Task: estimate the r²SCAN result for La2PAs (P4/mmm).
Answer: volume per atom 28.8 A^3/atom

Q: What does SevenNet-0 (machine-learned potential) give for Ca4H6BrCl (C2/m) (ε_[010] = +1.5%, uniaxial)?
A: The volume per atom is 14.7 A^3/atom.

Task: estimate the GGA-PBEsol result for Ca5P8 (calcium phosphide) (C2/m) (under biaxial strain of +1% in the (001) plane).
Answer: volume per atom 22.1 A^3/atom

Q: What does MACE-MPA-0+D3(BJ) (machine-learned potential) give for SrWO4 (strontium tungsten oxide) (P2/c) (ε_[001] = +1.5%, uniaxial)?
A: The volume per atom is 14.4 A^3/atom.

Q: What does r²SCAN give for the Ag-Au-Cu compound Ag4Au5Cu (P2/m)?
A: The volume per atom is 16.9 A^3/atom.

Task: estimate the MACE-MPA-0 (machine-learned potential) result for Pb5SnZnTe7 (lead tin zinc telluride) (R3m).
Answer: volume per atom 33.7 A^3/atom

Task: estimate the GGA-PBEsol result for Ni2CuIn2 (P-3m1) (+3% biaxial strain in the (0001) plane).
Answer: volume per atom 16.1 A^3/atom

Task: estimate the rMS-RPBEl result for Ti7AlN2 (Fm-3m).
Answer: volume per atom 14.4 A^3/atom

Task: estimate the r²SCAN result for the Co-Ag compound CoAg (P4/nmm) (remark: doubtful: it relaxed to a cell whose proportions differ from the given one's by over 8%).
Answer: volume per atom 14.3 A^3/atom

Task: estimate the r2SCAN+D4 result for La2BiAs (lanthanum bismuth arsenide) (P4/mmm).
Answer: volume per atom 33.1 A^3/atom

Task: estimate the optB88-vdW result for hcp Hf.
Answer: volume per atom 22.4 A^3/atom
As measured, it has a volume of 22.38 Å³/atom (diffraction).

Task: estimate the MACE-MPA-0 (machine-learned potential) result for the Ni-Ag-Al compound NiAg6Al (P4/mmm).
Answer: volume per atom 16.7 A^3/atom

Task: estimate the GGA-PBEsol result for La2Ni3MnSi4 (lanthanum nickel manganese silicide) (P-4m2).
Answer: volume per atom 15.9 A^3/atom

Task: estimate the GGA-PBEsol result for PbGe2Si3N8 (Pm).
Answer: volume per atom 12.1 A^3/atom

Q: What does MACE-MPA-0 (machine-learned potential) give for the Ag-In compound Ag8In3 (C2/m)?
A: The volume per atom is 19.1 A^3/atom.

Q: What does HSE give for Cs2InF5 (cesium indium fluoride) (P4/mmm) (under biaxial strain of -0.75% in the (001) plane)?
A: The volume per atom is 24.1 A^3/atom.